compound & symmetry & case & lab value & method & remark & result \\
\hline
BaAu2SnTe2Se2 & C2 & - & - & PBEsol & doubtful: it relaxed to a cell whose proportions differ from the given one's by over 8% & lowest ω_opt(Γ) (< 0 if imaginary) 25.69 1/cm \\
B1 LiF & - & ε_biax = +1.6% in the (110) plane & unstrained LiF (Fm-3m): highest zone-centre phonon 305.2 cm⁻¹ & PBEsol & without LO-TO splitting & top zone-centre optical mode 305 1/cm \\